DFT results

We ran PBEsol on LaFeO₃ (space group R-3c) (under 12 GPa) and found that its volume is 11 Å³/atom. Experiment gives LaFeO3 (Pnma) at ambient pressure a volume of 12.14 Å³/atom (275 K, diffraction). When a freestanding sheet of HfZrN₂I₂ is calculated with PBEsol (remark: doubtful), the ionization energy is 4.8 eV. When Li₂PbNBi (space group P4mm) is calculated with PET-OMAD-S (machine-learned potential), the energy of formation is 0.0 eV/atom. When HfZrSnO6 (space group P3m1) is calculated with PBE, the mean electron mass is 0.67 m_e. When wurtzite AlSb (space group P63mc) (-0.75% biaxial strain in the (0001) plane) is calculated with AM05, the calculated band gap is 1.1 eV. When unstrained AlSb (phase not stated) is measured, the band gap is 1.6 eV (indirect, approximate absorption edge, optical absorption). When Nowotny–Juza LiZnP is calculated with PBEsol (remark: without LO-TO splitting), the top optical phonon is 379 cm-1. Experimentally, it has a highest zone-centre phonon of 363 cm⁻¹ (Raman scattering). We ran PBEsol on Zr₂TiN₂O (space group I4/mmm) and found that its density of states within about 0.2 eV of the Fermi level is 0.495 states/eV per atom. When PtMoSeTe₃ (space group P3m1) is calculated with r2SCAN, the calculated band gap is 0.0 eV. We ran PBE on hcp Ag (space group P63/mmc) (started as hcp) and found that its density of states within about 0.2 eV of the Fermi level is 0.279 states/eV per atom. We ran PET-OMat-S+D3(BJ) (machine-learned potential) on ordered AlSe₀.₇₅S₀.₂₅ (space group P3m1) and found that its shear modulus (Hill average) is 15.56 GPa, its Young's modulus (Hill average) is 39.77 GPa, its elastic constant C11 is 93.49 GPa, its elastic constant C12 is 28.44 GPa, its elastic constant C13 is 8.68 GPa and its elastic constant C33 is 32.59 GPa. When RuNi₃Si₈ (space group C2/m) is calculated with PBE, the mean distance from the Ni site to its 8 nearest neighbours is 2.363 Å. When Y₂In₂AlN₅ (space group R-3m) ((0001)-plane biaxial strain: +2%) is calculated with PBEsol, the hole mass (harmonic mean over directions) is 0.646 m_e, the energy relative to the unstrained cell is 11.70 meV/atom and the mean in-plane stress, positive in tension is 7.415 GPa. We ran PBEsol on Al₂SbBi (space group Pm) (Pm ordering, 44% unlike pairs) and found that its volume is 31 Å³/atom. We ran PBE on CdZnPbGeO₆ (space group R3) and found that its mean electron mass is 0.14 m_e. When Nb4Te3 (space group R-3m) is calculated with PET-OMat-S (machine-learned potential), the lowest optical phonon at the zone centre (negative if imaginary) is -42.04 cm⁻¹. We ran PET-OMat-S (machine-learned potential) on TaNbRu2 (space group P4/mmm) (+3% biaxial strain in the (100) plane, other dimensions held) and found that its energy relative to the unstrained cell is 43.64 meV/atom and its mean in-plane stress, positive in tension is 13.58 GPa. We ran PBE on a freestanding sheet of ordered Sb₂Se₁.₅Te₁.₅ (uniaxial Δa/a0 = +2.25%, with a the shortest lattice vector) and found that its energy relative to the unstrained cell is 2.795 meV/atom and its uniaxial stress, positive in tension is 1.303 N/m. We ran WC on a sheet of MoTe2 and found that its electron affinity is 3.7 eV. When TiTaN₂ (space group P4/mmm) is calculated with PBEsol, the density of states within about 0.2 eV of the Fermi level is 0.446 states/eV per atom. We ran rev-vdW-DF2 on Ge₂SbGaTe₅ (space group P3m1) (-1.2% uniaxial strain parallel to [0001]) and found that its density of states within about 0.2 eV of the Fermi level is 0.279 states/eV per atom, its energy relative to the unstrained cell is 0.390 meV/atom and its uniaxial stress, positive in tension is -0.394 GPa. When Cu5Co3 (space group P-6m2) is calculated with r2SCAN (remark: doubtful: it includes the strain energy of another functional's geometry), the energy of formation is 0.4 eV/atom. We ran PBEsol on ordered Ga₁.₅Al₀.₅O₃ (space group Cm) ((001)-plane biaxial strain: +0.8%) and found that its mean electron mass is 0.27 m_e. When CsKFe₄As₄ (space group Cmmm) (-0.75% uniaxial strain parallel to [100]) is calculated with PBEsol, the calculated band gap is 0.0 eV. When KLaBi (space group I4/mmm) is calculated with PBE, the density of states within about 0.2 eV of the Fermi level is 0.637 states/eV per atom. When hexagonal diamond (C) ((10-10)-plane biaxial strain: -3%) is calculated with non-SCC DFTB (tight binding), the energy relative to the unstrained cell is 47.15 meV/atom and the mean in-plane stress, positive in tension is -47.36 GPa. When a freestanding sheet of CdF₂ (uniaxial Δa/a0 = +1.6%, with a the shortest lattice vector) is calculated with HSEsol, the calculated band gap is 5.8 eV. We ran PBEsol on In2Ga5N7 (space group I-4m2) (+0.8% biaxial strain in the (001) plane) and found that its lattice constant a is 3.293 Å, its lattice constant c is 32.36 Å, its density is 6.401 g/cm³, its mean distance to the nearest neighbour is 1.989 Å, its shortest distance from Ga to its first shell of neighbours is 1.962 Å and its longest distance from Ga to its first shell of neighbours is 1.969 Å. We ran PBE on ordered Cd₀.₅Zn₀.₅S (space group P3m1) and found that its shear modulus (Hill average) is 22.13 GPa, its Young's modulus (Hill average) is 58.99 GPa, its elastic constant C11 is 86.73 GPa, its elastic constant C12 is 44.72 GPa and its elastic constant C13 is 39.45 GPa. When Li₂NbSe₂ (space group P-4m2) (P-4m2 ordering, 33% unlike pairs) is calculated with r2SCAN, the lattice constant a is 4.167 Å, the lattice constant c is 5.886 Å, the density is 4.301 g/cm³ and the mean distance to the nearest neighbour is 2.549 Å. We ran PBEsol on HfSn₃O₈ (space group P2/m) and found that its mean distance from the Sn site to its 6 nearest neighbours is 2.073 Å. We ran PBEsol on HfTiV2O8 (space group P2) (at 1.5 GPa) and found that its longest distance from V to its first shell of neighbours is 1.966 Å and its change in volume is -0.812 %. When NbMoS3Se (space group P3m1) (at 3 GPa) is calculated with PBE+D3(BJ), the density of states within about 0.4 eV of the Fermi level is 0.361 states/eV per atom.